Computed values

When LiCrSnSe₄ in P2/m is calculated with r²SCAN+rVV10, the E_f is -0.82 eV/atom.
We ran r2SCAN meta-GGA on SrAcTi₂O₆ in Fm3̄m and found that its crystallographic density Dx is 6.82 g/cm^3, its energy above the convex hull of competing phases is -13 meV per atom and its crystal binding energy relative to isolated atoms is 6.70 eV/atom.
When Hg₄Nb₃S₆ in P6̄2m is calculated with r²SCAN+rVV10, the bandwidth of hyperbolic dispersion is 0.00 eV, the C* (CIE L*C*h) is 13, the CIELAB L* is 65, the color coordinate a* is 10, the b* (yellowness/blueness) is -9 and the lowest principal plasma energy is 1.89 eV.
When NiSi₄ in P3m1 is calculated with r2SCAN meta-GGA, the net magnetization is 0.00 μB per atom.
When TlLaCd2Se4 in P-3m1 is calculated with r²SCAN+rVV10, averaged at 300 K, the average effective mass of holes is 0.79 m₀.
When Cu₂MgSiS₄ in Pmn2₁ is calculated with HSE06 hybrid DFT, the calculated Eg (direct) is 3.07 eV. Experiment gives Cu2MgSiS4 (Pmn21) a band gap of 3.2 eV (powder, UV/Vis/NIR diffuse reflectance).
We ran r2SCAN meta-GGA on ordered Na₂.₅Li₀.₅Sn in I4̄2d and found that its E_f is -0.21 eV/atom.
We ran r2SCAN meta-GGA on PbNb₃S₆ in P6₃/mcm and found that its net magnetization is 0.00 μB per atom.
We ran r²SCAN+D4 on Li₂BiSeBr₃ in R3m and found that its conduction-band effective mass is 0.38 m₀.
When Cs₃AuGe₄ in Pmmn (temperature: 300) is calculated with Boltzmann equation in r²SCAN, the lattice thermal conductivity (κxx + κyy + κzz)/3 at 300 K (r2SCAN, BTE) is 0.40 W/(m·K).
When SrPbI₄ in Pmc2₁ is calculated with HSE06 hybrid DFT, the calculated Eg is 2.99 eV.
When Hg₂MoO₂F₄ in P1 is calculated with HSE06 hybrid DFT, the calculated Eg is 3.23 eV.